First-principles data

Within DFT (r2SCAN), CHf4N3 (Pmmm) is found to have a V/N of 11.8 Å3/atom.
Within hybrid DFT (HSE06), Ta2Zr (Fd-3m) is found to have a V/N of 20.2 Å3/atom.
Within MACE-MPA-0 (machine-learned potential), CaNiSn3 (I4mm) is found to have a V/N of 24.5 Å3/atom.
Within DFT-PBEsol, ZnIr2Sn2 (P-3m1) is found to have a V/N of 17.9 Å3/atom.
germanium(IV) oxide (P1) was studied in DFT-PBEsol, where its V/N equals 19.5 Å3/atom. In the lab, GeO2 (P42/mnm) shows a volume of 9.26 Å³/atom (diffraction).
potassium sulfhydrate (P2_1/m) was studied in BEEF-vdW, where its V/N equals 24.9 Å3/atom.
Within hybrid DFT (HSE06), NbRh4Sn2V (Cmmm) (remark: not the ground state) is found to have a V/N of 15.6 Å3/atom.
gamma-titanium monoaluminide (P4/mmm) (uniaxial strain ε = -2% along [001]) was studied in DFT (LDA), where its V/N equals 15.2 Å3/atom.
B2HfRu2 (I4/mmm) (at 8 gigapascals) was studied in DFT-PBEsol, where its V/N equals 11.5 Å3/atom.
Ta10VCr (C2/m) was studied in DFT-PBEsol, where its V/N equals 16.8 Å3/atom.
Within HSE06+D3(BJ), ordered Zn0.5Cd0.5AlCl4 (P1) is found to have a V/N of 25.9 Å3/atom.
Within hybrid DFT (HSE06), InGaB2As3Sb (Cm) is found to have a V/N of 20.1 Å3/atom.
Within DFT (LDA), CuGaIrPd (F-43m) (at 2.5 gigapascals) is found to have a V/N of 12.8 Å3/atom.
BPd2 (Pnnm) was studied in vdW-DF-cx, where its V/N equals 12.6 Å3/atom. Experiment gives it a volume of 12.47 Å³/atom (diffraction).
Within PET-OMat-S (machine-learned potential), ordered SnS0.4Se0.4Te0.2 (R3m) (-2.4% biaxial strain parallel to (10-10)) is found to have a V/N of 27.7 Å3/atom.
AsOF (Pna21) was studied in PET-OMat-S+D3(BJ) (machine-learned potential) (remark: doubtful: it relaxed to a cell whose proportions differ from the given one's by over 8%), where its V/N equals 17.1 Å3/atom.